Computed values

| compound | space group | case | experiment | theory | remark | net magnetic moment μ [μB per atom] |
|---|---|---|---|---|---|---|
| rhombohedral Mn₂Ba₃O₈ | R-3m | - | - | GGA-PBEsol | - | 0.31 |
| VLiSi₂O₆ pyroxene | - | - | - | r²SCAN | - | 0.00 |
| Fe5Pd3Pt2 | R-3m | - | - | GGA-PBE | - | 1.71 |
| orthorhombic Ni₅Co₅HfCa | Cmm2 | uniaxial strain ε = -1.2% along [010] | - | LDA | - | 0.61 |
| orthorhombic Sn₄MnLa₂ | Cmmm | - | - | GGA-PBE | - | 0.55 |
| Sn2FeNbO6 | Pmm2 | - | - | r²SCAN | - | 0.50 |
| tetragonal Ru₂CaSrO₆ | I-42m | external pressure of 12 GPa | - | GGA-PBEsol | - | 0.26 |
| trigonal InCuCo | P3m1 | - | - | r²SCAN | - | 0.58 |
| hexagonal MnTe | P6₃/mmc | +3.38% shear deformation between [0001] and [11-20] | - | GGA-PBEsol | - | 0.00 |
| orthorhombic HCrSe₂ | Cmcm | - | - | LDA | - | 0.75 |
| hexagonal TiGd₃Sb₅ | P6₃/mcm | - | - | PBE+U | - | 0.79 |
| tetragonal In₂Mn₃Re₃C₂ | P-4m2 | under biaxial strain of -1.5% in the (001) plane | - | SCAN | not the ground state | 0.89 |
| Fe2CoPd | P4/mmm | - | - | RPBE | - | 1.99 |
| monoclinic FeCdMgF₆ | C2/c | - | - | r²SCAN | - | 0.44 |
| L10 PtFe | P4/mmm | external pressure of 20 GPa | PtFe (P4/mmm) at ambient pressure: net moment 1.7 μB/atom | vdW-DF2 | - | 1.58 |
| monoclinic MnTaGe₄ | C2/m | +2.4% strain along the [010] axis, no transverse cell relaxation | - | GGA-PBEsol | - | 0.21 |
| rhombohedral Mn₂FeAgO₆ | R3 | - | - | GGA-PBEsol | - | 0.10 |
| tetragonal InCr₂LiF₈ | I422 | +2.4% biaxial strain in (001), no Poisson relaxation | - | LDA+U | - | 0.67 |
| tetragonal AlNi₆Cr | P4/mmm | - | - | GGA-PBE | - | 0.17 |
| monoclinic W₂CuMgO₈ | P2 | - | - | revTPSS | - | 0.08 |
| Ruddlesden–Popper NiK₂F₄ | - | - | - | GGA-PBE | not the ground state | 0.29 |
| MnAl | Pm-3m | +4.5% shear strain between [110] and [001] | - | r²SCAN | - | 1.64 |
| orthorhombic CoY₂SrO₅ | Immm | ferromagnetic | - | r²SCAN | - | 0.23 |
| nichromite (Cr₂NiO₄) | - | uniaxial strain ε = -2.25% along [001] | unstrained Cr2NiO4 (spinel, Fd-3m): saturation moment per atom 0.0471 μB (4 K) | BLYP | - | 0.57 |